First-principles data

Compound; Space group; Case; Functional; Result; lab value
Al3AsSb2; P3m1; -1.5% biaxial strain parallel to (11-20); DFT-PBE; "lattice constant a 4.256 Å; lattice constant c 10.35 Å; density 4.035 g/cm³; mean distance to the nearest neighbour 2.564 Å; shortest distance from Sb to its first shell of neighbours 2.632 Å; longest distance from Sb to its first shell of neighbours 2.664 Å"; -
DyNi12B6; R-3m; -; DFT-PBE; "lattice constant a 9.471 Å; lattice constant c 7.361 Å"; -
Ge9Si; I-4m2; -; DFT-PBEsol; "lattice constant a 4.001 Å; lattice constant c 28.12 Å; density 5.031 g/cm³; mean distance to the nearest neighbour 2.441 Å; shortest distance from Ge to its first shell of neighbours 2.416 Å; longest distance from Ge to its first shell of neighbours 2.455 Å"; -
orthorhombic NiSi; Pnma; +1.6% biaxial strain parallel to (001); DFT-PBE; "lattice constant a 5.273 Å; lattice constant b 3.404 Å; lattice constant c 5.530 Å; density 5.807 g/cm³; mean distance to the nearest neighbour 2.300 Å; shortest distance from Ni to its first shell of neighbours 2.300 Å"; "NiSi (Pnma): a = 5.18, b = 3.34, c = 5.62 Å (diffraction, on the paper's own axes); unstrained NiSi (B31 (MnP type), Pnma): density = 5.86 g/cm³"